When neutral V_Pd in Ca3Pd2Ag (P4/mmm) (24-atom host supercell, chemical potentials taken from the elemental phases) is calculated with DFT (r2SCAN), the formation energy E_f is 1.33 eV.
When a sheet of InSnTe is calculated with DFT (r2SCAN), the electron affinity (EA) is 4.37 eV.
We ran DFT (LDA) on Ag_Cu in CuAl6 (I4/mmm) (1 out of 5) (remark: doubtful: it includes the strain energy of another functional's geometry) and found that its substitution energy E_sub is 0.42 eV.
When neutral V_Bi (site 1 of 2) in Bi3InTe6 (Cmc2_1) (40-atom host supercell, chemical potentials taken from the elemental phases) is calculated with optPBE-vdW (remark: doubtful: it includes the strain energy of another functional's geometry), the formation energy E_f is 1.29 eV.
When a sheet of ordered Hf0.4Zr0.6Se2 (C2/m) (1-layer-thick film) is calculated with r2SCAN+D3(BJ), the cleaving energy is 0.36 J/m².
We ran HISS on a (010) slab of W3Mo2Ni (Amm2) (film 6.4 angstroms in thickness) and found that its near-Fermi-level density of states (DOS, window half-width ≈ 0.2 eV) is 0.434 states/eV per atom.
When PbTe3 (P4/nmm) is calculated with DFT-PBEsol, the volume per atom is 32.1 Å3/atom.
We ran hybrid DFT (HSE06) on Ga substituting for V in zircon-type ScVO4 (I41/amd) (1 in 8) and found that its calculated maximum bandgap in the neighbourhood of the Fermi energy is 2.873 eV, its calculated energy separation between the highest filled and lowest empty states is 0.400 eV, its cell spin magnetic moment is 2 μ_B and its maximum site-projected spin moment is 0.388 μ_B. In the lab, undoped ScVO4 (I41/amd) shows an optical gap of 3.49 eV (77 K, lowest band of the luminescence excitation spectrum).
We ran r2SCAN+rVV10 on neutral V_Te (site 2 of 2) in NbWSe3Te (P3m1) (48-atom host supercell, chemical potentials taken from the elemental phases) and found that its formation energy E_f is 2.35 eV.
When neutral Pd_Cu (site 5 of 7) in Pd3Cu13 (Amm2) (32-atom supercell, Pd-rich conditions) is calculated with DFT-PBEsol, the formation energy E_f is -0.07 eV.
We ran hybrid DFT (HSE06) on W3B2 (P4/mbm) and found that its near-Fermi-level density of states (DOS, window half-width ≈ 0.4 eV) is 0.352 states/eV per atom.
We ran vdW-DF2 on Y3LuZn4P4O4 (Pm) (remark: doubtful: it includes the strain energy of another functional's geometry) and found that its mixing energy relative to LuZnPO and YZnPO in the R-3m structure is 0.073 meV atom⁻¹.
We ran MS-B86bl on a neutral Ti-on-Ga antisite in TiRhPdGa (I-4m2) (32-atom cell) (remark: doubtful: the average over energy may be far from the value at the Fermi level itself, and can even change the other way) and found that its near-Fermi-level density of states (DOS, window half-width ≈ 0.4 eV) is 0.495 states/eV per atom.
When ordered Mg0.25Cd0.25Hg0.5S (P-4m2) is calculated with vdW-DF2, the volume per atom is 27.6 Å3/atom.
When a (001) slab of UTcC2 (Pnma) (film 11.0 angstroms in thickness) is calculated with HSEsol, the calculated bandgap energy is 0.00 eV.
When the (10-10) surface of Cu2Si (P-62m) (9.9 Å film) is calculated with DFT (LDA), the calculated bandgap energy is 0.00 eV.
We ran PBEsol+DMFT on cubic SrRuO3 (Pm-3m) and found that its max. long-lived d moment (PM state) is 1.062 μ_B, its max. instantaneous d moment is 1.782 μ_B and its mass enhancement m*/m is 2.280.
We ran optPBE-vdW on Ta2MnRu (P4/mmm) and found that its net spin moment is 0.00 μB per atom.
We ran DFT (r2SCAN) on C_S in Y5SnS4 (I4/m) (1 out of 12) (remark: doubtful) and found that its substitution energy E_sub is 2.93 eV.
When BaPt2Au3 (P6/mmm) is calculated with DFT (r2SCAN), the volume per atom is 21.0 Å3/atom.
We ran hybrid DFT (HSE06) on neutral V_Mg (site 1 of 4) in ordered Mg0.5Cd0.25Zn0.25O (Pm) (32-atom host supercell) (remark: doubtful) and found that its calculated maximum bandgap in the neighbourhood of the Fermi energy is 1.111 eV.
We ran r2SCAN+rVV10 on neutral Ni_S in MnNiSTe (R3m) (28-atom host supercell) and found that its near-Fermi-level density of states (DOS, window half-width ≈ 0.4 eV) is 0.510 states/eV per atom, its spin polarization near the Fermi level is 21.54 %, its cell spin magnetic moment is 26.41 μ_B and its maximum site-projected spin moment is 4.101 μ_B.
When Nb_Rh in PdRhSe3 (R-3) (1 out of 6) is calculated with DFT (r2SCAN), the near-Fermi-level density of states (DOS, window half-width ≈ 0.4 eV) is 0.534 states/eV per atom.
When a sheet of RhSbSe4 (C2/m) (1-layer-thick film) is calculated with rVV10, the electron affinity (EA) is 5.12 eV.